| compound | symmetry | case | experiment | functional | remark | result |
|---|---|---|---|---|---|---|
| hexagonal BaGa$_4$O$_7$ | P6$_3$/m | - | - | r²SCAN | - | V/N 12.8 Å³ per atom |
| rhombohedral PtCu$_6$ | R$\bar{3}$ | - | - | HSE | - | V/N 12.5 Å³ per atom |
| wurtzite InN | P63mc | Sb substituting for N, 1 in 18 | - | WC | doubtful: it includes the strain energy of another functional's geometry | substitution energy E$_{sub}$ 2.71 eV |
| hexagonal Sc$_{10}$Sb$_3$Te$_3$ | P$\bar{6}$2m | Lu substitutional on Sc (next to 3 Sb, 2 Sc and 3 Te), 1 in every 20 substituted | - | mBEEF | doubtful: it includes the strain energy of another functional's geometry | substitution energy E$_{sub}$ 0.28 eV |
| AgCuTl2Cl6 | I4/mmm | (100) surface, 10.3 Å film | - | DFT-LDA | - | E$_{vac}$ − E$_F$ 6.65 eV |
| delafossite silver aluminum oxide | R$\bar{3}$m | Ni substitutional on Al, with 14.3% nickel | undoped AgAlO2 (3-layer polytype, R-3m): band gap = 3.2 eV (powder, diffuse reflectance) | LDA+U | - | calculated largest gap near E$_F$ 1.072 eV; calculated energy gap between occupied and unoccupied states 0.000 eV |
| trigonal InAl$_5$P$_3$Sb$_3$ | P3m1 | Pb substitutional on In, 1 in every 4 substituted | - | PET-OMat-S+D3(BJ) (machine-learned potential) | - | substitution energy E$_{sub}$ 0.44 eV |
| triclinic Si$_3$Ge$_5$O$_{16}$ | P1 | - | - | GGA-PBEsol | - | V/N 12.6 Å³ per atom |
| kotulskite (PdTe) | P63/mmc | Nb substituting for Pd, 1 in 16 | - | r²SCAN | - | cell parameter a 4.193 Å; length of lattice vector c 5.761 Å; average nearest-neighbor distance at the 8-coordinate dopant site 2.845 Å; lattice volume change on a per-atom basis 0.911 % |
| orthorhombic BaCu$_2$Ga$_5$ | Immm | Co substitutional on Cu, 1 in every 8 substituted | - | HSE03 | - | average DOS within approximately ±0.4 eV of the Fermi level 0.296 states/eV per atom |
| Au2AgCuIn | R3m | - | - | GGA-PBEsol | - | bulk elastic modulus 124 GPa |
| monoclinic In$_3$AlSe$_6$ | Cm | Sn substitutional on In (4-fold site), 1 in every 12 substituted | - | r2SCAN+D3(BJ) | - | calculated energy gap between occupied and unoccupied states 0.000 eV |
| rhombohedral potassium lanthanum sulfide | R$\bar{3}$m | (11$\bar{2}$0) facet, 6.4 Å thick film | KLaS2 (R-3m): band gap = 3.82 eV (doped, band edge in photoluminescence excitation) | GW (G0W0 from r2SCAN) | - | calculated energy band gap 4.17 eV |
| tetragonal YIr$_2$Si$_2$ | P4/nmm | neutral antisite Y on the Ir sublattice (5-fold site), supercell of 30 atoms | - | r²SCAN | - | average DOS within approximately ±0.4 eV of the Fermi level 0.371 states/eV per atom |
| tetragonal ScNi$_2$P$_2$ | I4/mmm | - | - | GGA-PBEsol | - | bulk elastic modulus 175 GPa |
| tetragonal BaMnFeAs$_2$ | I$\bar{4}$m2 | Cu substitutional on Mn, 1 in every 5 substituted | - | r2SCAN+rVV10 | doubtful: it includes the strain energy of another functional's geometry | substitution energy E$_{sub}$ 0.15 eV |